First-principles data

## KAl3(SO4)2(OH)6 [R-3m]
r2SCAN0 results
bulk modulus B0: 66 GPa

## CoP [Pnma]
revTPSS results
bulk modulus B0: 222 GPa

## α-alumina
rev-vdW-DF2 results
bulk modulus B0: 239 GPa
experiment: bulk modulus = 253 GPa (trigonal)

## cubic cadmium selenide [F-43m]
LAK results
bulk modulus B0: 49 GPa
experiment: CdSe (P63mc): bulk modulus = 53.4 GPa